- SnZr2GeO8 [#35]: LDA hole mass (harmonic mean over directions) 1.907 m_e
- HfW2ZrSi4 [#6]: AM05 density of states within about 0.2 eV of the Fermi level 0.622 states/eV per atom
- Ga2InP3 [#156]: PET-OMat-S+D3(BJ) (machine-learned potential) shear modulus (Hill average) 39.82 GPa, Young's modulus (Hill average) 101.4 GPa, elastic constant C11 133.2 GPa, elastic constant C12 46.38 GPa, elastic constant C13 39.59 GPa, elastic constant C33 152.0 GPa
- Sc2Ge3Te6 [R3m]: LDA volume 27 Å³/atom
- TiAlO3 [#156], at a pressure of 4.5 GPa: GGA-PBEsol net moment 0.2 μB/atom
- Sn2AlPtLa2 [#44]: GGA-PBE density of states within about 0.2 eV of the Fermi level 0.681 states/eV per atom
- PbSiBi2 [#160]: GGA-PBE density of states within about 0.2 eV of the Fermi level 0.473 states/eV per atom, mean Fermi velocity 6.610 10⁵ m/s
- Au2CuSn [C2/m], at 0.5 GPa: GGA-PBE volume 18 Å³/atom
- germanium disulphide (GeS2) [#122]: GGA-PBE computed band gap 2.5 eV; vs observed: GeS2 (amorphous): optical gap = 3.07 eV
- Ga2AlAs2Sb [P3m1], +0.5% uniaxial strain along [11-20]: r²SCAN lattice constant a 4.122 Å, lattice constant c 10.11 Å, density 4.875 g/cm³, mean distance to the nearest neighbour 2.486 Å, shortest distance from Ga to its first shell of neighbours 2.448 Å, longest distance from Ga to its first shell of neighbours 2.581 Å
- GaScO3 [#8], (010) plane strained biaxially by -2.4%, remaining dimensions unchanged: r²SCAN (remark: doubtful) hole mass (harmonic mean over directions) 1.969 m_e
- ordered Sn0.5Ge0.5O [#129], under biaxial strain of -0.8% in the (001) plane: r2SCAN+rVV10 mean electron mass 0.26 m_e
- CaIn2Si2 [P4mm], +3% biaxial strain in the (001) plane: GGA-PBE density of states within about 0.2 eV of the Fermi level 0.221 states/eV per atom
- Janus SnSSe [#156]: PET-MAD-S 1.6+D3(BJ) (machine-learned potential) shear modulus (Hill average) 20.32 GPa, Young's modulus (Hill average) 51.72 GPa, elastic constant C11 116.8 GPa, elastic constant C12 42.33 GPa, elastic constant C13 14.35 GPa, elastic constant C33 35.16 GPa
- NiPd2CoFe2 [#38]: GGA-PBE density of states within about 0.2 eV of the Fermi level 0.803 states/eV per atom, spin polarisation near the Fermi level -65.38 %, largest spin moment on one atom 2.957 μB
- ScGa2B3As6 [#156]: GGA-PBE volume 19 Å³/atom
- SiTi [#225]: GGA-PBEsol volume 16 Å³/atom
- BaSrZr2O6 [Amm2]: LDA volume 14 Å³/atom
- In3Ga3As4Sb2 [P3m1]: GGA-PBEsol volume 27 Å³/atom
- Y2Ba3O6 [#139]: GGA-PBEsol energy of formation -3.1 eV/atom
- ZnFeNiO4 [Imma], +0.5% biaxial strain in the (100) plane: CHGNet 0.3.0 (machine-learned potential) volume 11 Å³/atom
- tetragonal LaOCl [P4/nmm]: HSE06@PBE computed band gap 6.4 eV
- TiSiTe2 [Pmm2]: rev-vdW-DF2 longest distance from Te to its first shell of neighbours 3.055 Å
- gamma-trisilicon tetranitride [#227]: HSE06@PBE computed smallest direct gap 4.764 eV; vs observed: band gap = 4.8 eV (cubic spinel, powder, soft X-ray absorption and emission spectroscopy)
- sodium magnesium trifluoride (NaMgF3) [#221]: GGA-PBEsol lattice constant a 3.911 Å, density 2.895 g/cm³, mean distance to the nearest neighbour 2.117 Å; vs observed: a = 3.955 Å (perovskite, high-temperature form, above 900 C); NaMgF3 (orthorhombic perovskite (neighborite), Pnma): density = 3.06 g/cm³
- HfZrO4 [R-3m]: r²SCAN energy of formation -3.8 eV/atom
- Ta3ZrSi4 [#25]: SCAN density of states within about 0.2 eV of the Fermi level 0.391 states/eV per atom
- cubic barium zirconium oxide [#221], +2.4% strain applied along the [111] axis: vdW-DF2 energy relative to the unstrained cell 5.878 meV/atom, uniaxial stress, positive in tension 4.867 GPa
- ZnCaK2F6 [#123]: HSE06@PBE computed smallest direct gap 8.009 eV
- ReMo3S5Se3 [#156], +2.4% axial strain along [11-20] at fixed cross-section: LDA density of states within about 0.4 eV of the Fermi level 0.318 states/eV per atom
- PbCdO2 [#99]: LDA (VWN) mean electron mass 0.68 m_e
- MoNaO3 [#167]: LDA computed band gap 0.0 eV